At the DD-r²SCANH level, lanthanum yttrium oxide (space group #148) (pressurized to 6 GPa) shows a calculated band gap Eg of 6.37 eV.
According to SevenNet-l3i5+D3(BJ) (machine-learned potential), Mg3ZnGe2Si2O12 (space group #1) has an enthalpy of formation of -2.39 eV per atom.
At the HSE06+D3 level, C4H5N3O2 (space group P1) (at 6 GPa) shows a distance from carbon to the furthest atom in its first coordination sphere of 1.392 angstrom and a relative volume change of -19.54 %.
According to SevenNet-l3i5 (machine-learned potential), Rb2TiBr5 (space group #123) has a cell volume per atom of 38.7 A^3/atom.
According to PBEsol, Ag2CuS2 (space group #14) (pressurized to 8 GPa) has a cell volume per atom of 15.5 A^3/atom.
At the PBEsol level, NaCdF3 (space group #161) (uniaxial strain ε = -1% along [11-20]) shows a cell volume per atom of 14.4 A^3/atom.
At the PET-OMAD-S+D3(BJ) (machine-learned potential) level, Cu4AlGa3Te8 (space group P1) shows a cell volume per atom of 25.1 A^3/atom.
According to r²SCAN50, Cd6OTe5 (space group #156) has a calculated Eg^dir of 3.044 eV.
According to LDA, MgLaNi4 (space group #216) ((001) in-plane biaxial strain of +3%) has a calculated band gap Eg of 0.00 eV. As measured, unstrained MgLaNi4 (F-43m) has a band gap of 0 eV (a metal, no gap).
At the rMS-RPBEl level, DyCuNiGe2 (space group #119) shows a net spin moment of 0.96 μB per atom.
According to BEEF-vdW, YSi2 (space group Cmcm) has an enthalpy of formation of -0.48 eV per atom.
At the PBEsol level, Si5GeP8 (space group #9) shows a calculated Eg^dir of 0.530 eV.
According to PBEsol, Pb2HfNbO6 (space group #123) (remark: doubtful) has a N(E) within ~0.2 eV of EF of 0.398 states/eV per atom.
At the LC-ωPBE level, C8H28F10N4O2Ti2 (space group #14) (remark: not the ground state) shows a calculated band gap Eg of 7.51 eV.
At the r2SCAN level, SrPbSSe (space group R3m) shows a cell volume per atom of 28.8 A^3/atom.
At the PET-MAD-S 1.6+D3(BJ) (machine-learned potential) level, BiSb3As4S4 (space group #8) shows a minimum optical phonon frequency ω_min at the Γ point (imaginary modes negative) of -143.4 cm⁻¹.
At the rev-vdW-DF2 level, YSiTe3 (space group #162) shows a cell volume per atom of 32.7 A^3/atom.
At the r²SCAN+D3(BJ) level, ZrS2 (space group P63mc) shows a density of 3.736 g/cc, an average nearest-neighbor distance of 2.563 angstrom, an a of 3.675 angstrom, a length of lattice vector c of 11.81 angstrom and a ⟨d⟩ from the S site to its 3 NNs of 2.563 angstrom. As measured, ZrS2 (hexagonal, P-3m1) has a density of 3.82 g/cm³ (298 K).
According to r²SCAN+rVV10, 1T-vanadium ditelluride (space group #164) ((0001) in-plane biaxial strain of -1.5%) (remark: doubtful) has an elastic strain energy of 2.082 meV per atom and an avg. in-plane stress (+ = tension) of -0.691 GPa.
According to PBEsol, lanthanum fluoride (space group #194) has a direction-averaged hole mass mh (harmonic mean) of 1.235 m₀.
At the PET-MAD-S 1.6 (machine-learned potential) level, SnGeSi8 (space group Imm2) shows a minimum optical phonon frequency ω_min at the Γ point (imaginary modes negative) of 71.32 cm⁻¹.
According to PBEsol, V2OF5 (space group #5) (remark: doubtful: differences from other cells or methods may come from unequal k-meshes, smearings or other settings) has a largest local magnetic moment (spin contribution) of 1.090 μ_B.
At the PBEsol level, Ni2CuSe6 (space group #12) shows a minimum optical phonon frequency ω_min at the Γ point (imaginary modes negative) of 63.17 cm⁻¹.
According to r2SCAN, hexagonal InGaO3 has a density of 6.667 g/cc, an average nearest-neighbor distance of 1.992 angstrom, an a of 3.329 angstrom, a length of lattice vector c of 12.07 angstrom and a mean first-shell distance ⟨R⟩ for the O site of 2.077 angstrom. In the lab, InGaO3 (P63/mmc) shows a = 3.31, c = 12.039 Å (database record of J. Inorg. Nucl. Chem. 30).